How well do first-principles methods describe C5H12BaCl2O11P2 (C2/m)?

Volume: expt.: 11.50 Å³/atom (120 K, diffraction) | calculated: r2SCAN+rVV10 11.2 Å³/atom